Cu-Al compound CuAl3 [P4/mmm] by MACE-MPA-0 (machine-learned potential) -> volume 15 Å³/atom
tungsten titanium oxide WTiO4 [Cmmm], +0.8% uniaxial strain along [010] by DFT (PBE) -> volume 11 Å³/atom
Si2CN4 [Aea2], -1.2% biaxial strain in the (001) plane by GFN1-xTB (tight binding) -> volume 14 Å³/atom
titanium ruthenium oxide TiRu3O8 [C2/m], -2% uniaxial strain along [001] by DFT (LDA) -> volume 10 Å³/atom
GeSi2O6 [C2], +2.4% biaxial strain in the (010) plane by PET-OMAD-S (machine-learned potential) -> volume 14 Å³/atom
MnP-type NiSi [Pnma] by DFT (PBEsol) -> volume 12 Å³/atom; vs observed: volume = 12.15 Å³/atom (diffraction)
Sn2Ge2SSe2Te [Pm], at 4.5 GPa by rev-vdW-DF2 -> volume 24 Å³/atom
Cd7ZnS4Te4 [R3m] by DFT (PBE) -> volume 30 Å³/atom
Co-Al compound Co2Al5 [C2/m], +2.4% biaxial strain in the (100) plane by DFT (LDA) -> volume 14 Å³/atom; vs observed: unstrained Co2Al5 (P63/mmc): volume = 13.67 Å³/atom (diffraction)
ferroelectric sodium nitrite, +0.8% uniaxial strain along [001] by BLYP+D3(BJ) -> volume 13 Å³/atom; vs observed: unstrained NaNO2 (Imm2): volume = 13.83 Å³/atom (diffraction)
Fe-Co-Pd-Ni compound Fe5Co2PdNi2 [P4/mmm], +1.5% uniaxial strain along [001] by EAM (force field) (remark: doubtful: it relaxed to a cell whose proportions differ from the given one's by over 8%) -> volume 12 Å³/atom
hafnium tin oxide Hf3SnO8 [Pmm2] by DFT (PBE) -> volume 11 Å³/atom
titanium(II) selenide [P6_3/mmc] by DFT (LDA) -> volume 16 Å³/atom; vs observed: volume = 17.06 Å³/atom (diffraction)
Ru2Cu3Al3 [P-6m2] by MACE-MPA-0 (machine-learned potential) -> volume 15 Å³/atom
ordered MoS1.25Se0.75 [Pm], -0.8% biaxial strain in the (001) plane by PET-MAD-S 1.6+D3(BJ) (machine-learned potential) -> volume 19 Å³/atom
Ag-In compound Ag3In [Cmmm] by DFT (PBE) -> volume 20 Å³/atom; vs observed: Ag3In (Pm-3m): volume = 17.79 Å³/atom (diffraction)
Na2InGa [F-43m] by DFT (PBE) -> volume 24 Å³/atom
ordered Mg0.8Zn0.2O [I4/m] by DFT (PBEsol) -> volume 9 Å³/atom
ZrV2N3 [I4/mmm] by SevenNet-0 (machine-learned potential) -> volume 10 Å³/atom
paraelectric LN, +3% biaxial strain in the (0001) plane by DFT (r2SCAN) -> volume 11 Å³/atom; vs observed: unstrained LiNbO3 (R-3c): volume = 10.29 Å³/atom (diffraction)
cobalt nickel silicide CoNi4Si10 [R-3m], +2% uniaxial strain along [0001] by MACE-MPA-0 (machine-learned potential) -> volume 13 Å³/atom
wolfram by DFT (r2SCAN) -> volume 16 Å³/atom; vs observed: volume = 15.85 Å³/atom (298 K, diffraction)
barium mercury telluride BaHgTe2 [R-3m] by DFT (PBE) -> volume 37 Å³/atom
InGa2AlO6 [R3], +1% uniaxial strain along [0001] by SevenNet-0 (machine-learned potential) -> volume 10 Å³/atom